With r2SCAN, we obtain for Li2TiF6 (P42/mnm) a mean atomic volume of 10.5 Å^3/atom. When Li2TiF6 (P42/mnm) is measured, the volume is 10.64 Å³/atom (diffraction).

With PET-MAD-S 1.6 (machine-learned potential), we obtain for AuCu3-type YIn3 (Pm-3m) a mean atomic volume of 24.5 Å^3/atom. In the lab, YIn3 (Pm-3m) shows a volume of 24.33 Å³/atom (diffraction).